Simulation summary

[WC] β-CuCNS [R3m], -3% biaxial strain in the (10-10) plane: theoretical band gap = 2.2 eV [expt.: unstrained CuCNS (beta, hexagonal (rhombohedral), R3m): band gap = 3.6 eV (powder, UV-visible absorption)]
[PBEsol] Ru3Pt2Ag [Cm], +1% biaxial strain in the (001) plane: volume = 15 Å³ per atom
[evGW0@r2SCAN] AgGaS2 (silver gallium disulfide) [R-3m]: theoretical band gap = 1.9 eV [expt.: AgGaS2 (phase not stated): band gap = 2.7 eV (direct)]
[HSE06] Ca4ZnO5 [I4]: volume = 13 Å³ per atom
[HSE06+D3(BJ)] Bi4SSeTe4 [Cm] (remark: doubtful: it includes the strain energy of another functional's geometry): energy of formation = -0.3 eV per atom
[PBEsol+DMFT] LaMnGe [P4/nmm], +2% uniaxial strain along [001], other dimensions held: theoretical band gap = 0.0 eV
[PBEsol+DMFT] NiZn2O4 [Imma]: largest lasting moment of a d shell in the paramagnet = 0.303 μB, largest instantaneous moment of a d shell = 1.233 μB, mass enhancement of the quasiparticles = 1.273
[r2SCAN] Ga6AlN3As4 [Imm2], +3.38% shear strain between [010] and [001]: mean distance to the nearest neighbour = 2.195 Å, shortest distance from As to its first shell of neighbours = 2.360 Å, longest distance from As to its first shell of neighbours = 2.406 Å